Computed values

monoclinic Sr2BiRhO6 in #12 | DFT (r2SCAN) | bulk over shear modulus 3.61 | longitudinal sound speed 5.15 km/s | transverse sound speed 2.32 km/s | mean sound speed 2.61 km/s | Debye temperature 327 K | minimum lattice thermal conductivity 0.96 W/(m K)
orthorhombic NbSi in #63 | DFT (r2SCAN) (remark: metallic, and in good metals electrons carry most of the heat) | bulk over shear modulus 1.84 | longitudinal sound speed 7.19 km/s | transverse sound speed 4.03 km/s | mean sound speed 4.49 km/s | Debye temperature 538 K | minimum lattice thermal conductivity 1.4 W/(m K)
orthorhombic Ba2PdPtSn4 in #38 | DFT (r2SCAN) (remark: metallic, and in good metals electrons carry most of the heat) | bulk over shear modulus 2.81 | longitudinal sound speed 3.23 km/s | transverse sound speed 1.59 km/s | mean sound speed 1.78 km/s | Debye temperature 175 K | minimum lattice thermal conductivity 0.39 W/(m K)
C6H4BO2Cl in C2/c | r2SCAN+rVV10 | bulk over shear modulus 2.56 | longitudinal sound speed 3.24 km/s | transverse sound speed 1.64 km/s | mean sound speed 1.84 km/s | Debye temperature 247 K | minimum lattice thermal conductivity 0.74 W/(m K)
tetragonal Co2PdPt9 in #123 | DFT (r2SCAN) (remark: metallic, and in good metals electrons carry most of the heat) | bulk over shear modulus 2.71 | longitudinal sound speed 4.43 km/s | transverse sound speed 2.21 km/s | mean sound speed 2.47 km/s | Debye temperature 301 K | minimum lattice thermal conductivity 0.82 W/(m K)
orthorhombic RbAuTe in #51 | r2SCAN+rVV10 | bulk over shear modulus 1.99 | longitudinal sound speed 2.22 km/s | transverse sound speed 1.22 km/s | mean sound speed 1.35 km/s | Debye temperature 123 K | minimum lattice thermal conductivity 0.24 W/(m K)
orthorhombic Ca6AuZn5 in #65 | DFT (r2SCAN) (remark: metallic, and in good metals electrons carry most of the heat) | bulk over shear modulus 1.60 | longitudinal sound speed 4.07 km/s | transverse sound speed 2.38 km/s | mean sound speed 2.64 km/s | Debye temperature 272 K | minimum lattice thermal conductivity 0.59 W/(m K)
hexagonal ZrIrGe in #189 | DFT (r2SCAN) (remark: metallic, and in good metals electrons carry most of the heat) | bulk over shear modulus 2.02 | longitudinal sound speed 5.40 km/s | transverse sound speed 2.95 km/s | mean sound speed 3.29 km/s | Debye temperature 383 K | minimum lattice thermal conductivity 0.96 W/(m K); vs measured: ZrIrGe (Pnma): Debye temperature = 374 K (polycrystal, calorimetric, T^3 term of low-temperature specific heat)
trigonal MgAs2O6 in #162 | DFT (r2SCAN) | bulk over shear modulus 1.67 | longitudinal sound speed 7.39 km/s | transverse sound speed 4.26 km/s | mean sound speed 4.73 km/s | Debye temperature 655 K | minimum lattice thermal conductivity 1.9 W/(m K)
triclinic ordered Hf0.5Ti0.5O2 in #2 | DFT (r2SCAN) | bulk over shear modulus 2.43 | longitudinal sound speed 6.19 km/s | transverse sound speed 3.19 km/s | mean sound speed 3.57 km/s | Debye temperature 480 K | minimum lattice thermal conductivity 1.4 W/(m K)
C5H4CaN2O5 in P21/c | r2SCAN+rVV10 | bulk over shear modulus 2.28 | longitudinal sound speed 5.81 km/s | transverse sound speed 3.06 km/s | mean sound speed 3.42 km/s | Debye temperature 481 K | minimum lattice thermal conductivity 1.5 W/(m K)
triclinic C18H20CuN2O4 in #2 | r2SCAN+rVV10 | bulk over shear modulus 2.45 | longitudinal sound speed 3.51 km/s | transverse sound speed 1.80 km/s | mean sound speed 2.02 km/s | Debye temperature 293 K | minimum lattice thermal conductivity 0.94 W/(m K)
Zr2Fe3Ru in P63/mmc | DFT (r2SCAN) (remark: metallic, and in good metals electrons carry most of the heat) | bulk over shear modulus 2.19 | longitudinal sound speed 5.52 km/s | transverse sound speed 2.94 km/s | mean sound speed 3.29 km/s | Debye temperature 394 K | minimum lattice thermal conductivity 1.0 W/(m K)
monoclinic DyMoO4Cl in #12 | DFT (r2SCAN) | bulk over shear modulus 3.51 | longitudinal sound speed 4.76 km/s | transverse sound speed 2.16 km/s | mean sound speed 2.44 km/s | Debye temperature 281 K | minimum lattice thermal conductivity 0.76 W/(m K)
Ta2MoSeS5 in Cm | r2SCAN+rVV10 (remark: metallic, and in good metals electrons carry most of the heat) | bulk over shear modulus 1.56 | longitudinal sound speed 3.85 km/s | transverse sound speed 2.26 km/s | mean sound speed 2.51 km/s | Debye temperature 278 K | minimum lattice thermal conductivity 0.64 W/(m K)
cubic Ca3Rh4Sn13 in #223 | DFT (r2SCAN) (remark: metallic, and in good metals electrons carry most of the heat) | bulk over shear modulus 2.72 | longitudinal sound speed 4.00 km/s | transverse sound speed 1.99 km/s | mean sound speed 2.23 km/s | Debye temperature 233 K | minimum lattice thermal conductivity 0.55 W/(m K); vs measured: Debye temperature = 213 K (polycrystal, calorimetric, T³ term of low-temperature specific heat)